Computed values

r²SCAN+rVV10 gives chalcopyrite CGSe a modulus of elasticity in shear of 32 GPa and a tensile modulus of 84 GPa.
LDA gives ordered Hf2Ga0.5Al0.5C [No. 187] a modulus of elasticity in shear of 113 GPa and a tensile modulus of 272 GPa.
r2SCAN gives NbHf4ScSi4 [No. 6] a modulus of elasticity in shear of 102 GPa and a tensile modulus of 249 GPa.
r²SCAN+rVV10 gives Mg2BaGe2 [No. 139] a modulus of elasticity in shear of 41 GPa and a tensile modulus of 97 GPa.
r2SCAN predicts that NiMo3B3 [No. 63] has a modulus of elasticity in shear of 202 GPa and a tensile modulus of 501 GPa.
r2SCAN predicts that Sn2FeLa6 [No. 189] has a modulus of elasticity in shear of 26 GPa and a tensile modulus of 66 GPa.
r²SCAN+rVV10 predicts that HfBa7N6 [No. 60] has a modulus of elasticity in shear of 21 GPa and a tensile modulus of 56 GPa.
r2SCAN predicts that MnBaLi3N3 [No. 148] has a modulus of elasticity in shear of 50 GPa and a tensile modulus of 124 GPa.
r²SCAN+U+rVV10 predicts that FeCu5O8 [No. 216] has a modulus of elasticity in shear of 61 GPa and a tensile modulus of 165 GPa.
r²SCAN+U+rVV10 predicts that Ti4TaO8 [C2/m] has a modulus of elasticity in shear of 71 GPa and a tensile modulus of 170 GPa.
r2SCAN gives Ni8Ga [I4/mmm] a modulus of elasticity in shear of 95 GPa and a tensile modulus of 248 GPa.
r²SCAN+rVV10 gives Pd2Se3 [No. 63] a modulus of elasticity in shear of 15 GPa and a tensile modulus of 40 GPa.
r2SCAN gives Zr2N [No. 141] a modulus of elasticity in shear of 92 GPa and a tensile modulus of 234 GPa.
r2SCAN predicts that AlRe3Hf4 [No. 47] has a modulus of elasticity in shear of 78 GPa and a tensile modulus of 206 GPa.
r2SCAN predicts that AlTi2N [No. 194] has a modulus of elasticity in shear of 130 GPa and a tensile modulus of 310 GPa. When it is measured, the shear modulus is 112 GPa (ultrasonic pulse echo) and the Young's modulus is 286 GPa (MAX phase, hexagonal).
r2SCAN predicts that SnHf2Sc [No. 63] has a modulus of elasticity in shear of 51 GPa and a tensile modulus of 130 GPa.
r2SCAN predicts that La3Pd4 [R-3] has a modulus of elasticity in shear of 17 GPa and a tensile modulus of 47 GPa.
r2SCAN gives Co3CeB2 [No. 191] a modulus of elasticity in shear of 125 GPa and a tensile modulus of 311 GPa.
r2SCAN gives Pd2Mg4Pr [No. 136] a modulus of elasticity in shear of 24 GPa and a tensile modulus of 65 GPa.
PBEsol predicts that BiCd2O6As [No. 36] has a modulus of elasticity in shear of 28 GPa and a tensile modulus of 76 GPa.
r2SCAN gives Zr2Ti3Ge4 [P21/c] a modulus of elasticity in shear of 93 GPa and a tensile modulus of 229 GPa.
PBEsol gives SnPa15N16 [No. 229] a modulus of elasticity in shear of 81 GPa and a tensile modulus of 216 GPa.
r2SCAN predicts that Al2SiSe [I-42d] has a modulus of elasticity in shear of 36 GPa and a tensile modulus of 91 GPa.
r2SCAN predicts that Y4S3 [No. 65] has a modulus of elasticity in shear of 47 GPa and a tensile modulus of 120 GPa.
r2SCAN predicts that Ni4Mn [No. 87] has a modulus of elasticity in shear of 90 GPa and a tensile modulus of 234 GPa. Measurements on Ni4Mn (alloy, Fm-3m) find a Young's modulus of 191 GPa (nanoindentation).
r2SCAN predicts that Li3Pd13 [Amm2] has a modulus of elasticity in shear of 46 GPa and a tensile modulus of 125 GPa.
r2SCAN gives V5B6 [No. 65] a modulus of elasticity in shear of 249 GPa and a tensile modulus of 582 GPa.
r²SCAN+rVV10 gives disilicon dinitride oxide (Si2ON2) [No. 36] a modulus of elasticity in shear of 101 GPa and a tensile modulus of 239 GPa. In the lab, Si2ON2 (Cmc21) shows a shear modulus of 92 GPa (ceramic, hot-pressed) and a Young's modulus of 220 GPa (ceramic, hot-pressed).
r2SCAN predicts that Hf2AcN3 [No. 71] has a modulus of elasticity in shear of 108 GPa and a tensile modulus of 273 GPa.
r2SCAN predicts that yttrium(III) fluoride (YF3) [No. 165] has a modulus of elasticity in shear of 59 GPa and a tensile modulus of 154 GPa.
r²SCAN+rVV10 gives Sc3AsTe [No. 11] a modulus of elasticity in shear of 43 GPa and a tensile modulus of 108 GPa.
r²SCAN+rVV10 gives TaCd8Hg7Te8Se8 [No. 1] a modulus of elasticity in shear of 12 GPa and a tensile modulus of 32 GPa.